Computed values

Within revPBE, 2H-SiC in P6₃mc, No. 186 is found to have a theoretical band gap Eg of 2.35 eV. Measurements on it find a band gap of 3.2 eV (2H). Within GW (G0W0@PBE), GaN is found to have a theoretical band gap Eg of 2.91 eV. Experiment gives it a band gap of 3.39 eV (bulk). orthorhombic CsCdI₂Br in Pmmm, No. 47 was studied in DFT-PBEsol, where its theoretical band gap Eg equals 1.32 eV. Within HSE06@PBE, monoclinic ZrSi₃O₈ in C2, No. 5 is found to have a theoretical band gap Eg of 6.95 eV. Within PBE+D3(BJ), hexagonal In₂SeS in P6₃mc, No. 186 is found to have a theoretical band gap Eg of 0.57 eV. Within DFT-PBE, monoclinic NiSnP₂O₈ in C2/m, No. 12 is found to have a theoretical band gap Eg of 0.84 eV. wurtzite ZnTe in P63mc was studied in HSE06@PBE, where its theoretical band gap Eg equals 2.22 eV. In the lab, ZnTe (P63mc) shows a band gap of 2.3 eV (nanostructure, micro-photoluminescence of single nanowires at room temperature). Within DFT (LDA), orthorhombic MnCoPdPt in Pmm2, No. 25 (remark: not the ground state) is found to have a theoretical band gap Eg of 0.00 eV. trigonal Si₈C₇Ge in P3m1, No. 156 (under 4 GPa pressure) was studied in DFT-r2SCAN, where its theoretical band gap Eg equals 0.00 eV. monoclinic Al₁₂As₉SbP₂ in Pm, No. 6 (+2.4% biaxial strain in (010), no Poisson relaxation) was studied in DFT-PBE, where its theoretical band gap Eg equals 1.18 eV. hexagonal In₂GaAlS₆ in P6̄m2, No. 187 was studied in HSE06@PBE, where its theoretical band gap Eg equals 1.30 eV. Within DFT-PBE, TiCrP in P-62m is found to have a theoretical band gap Eg of 0.00 eV.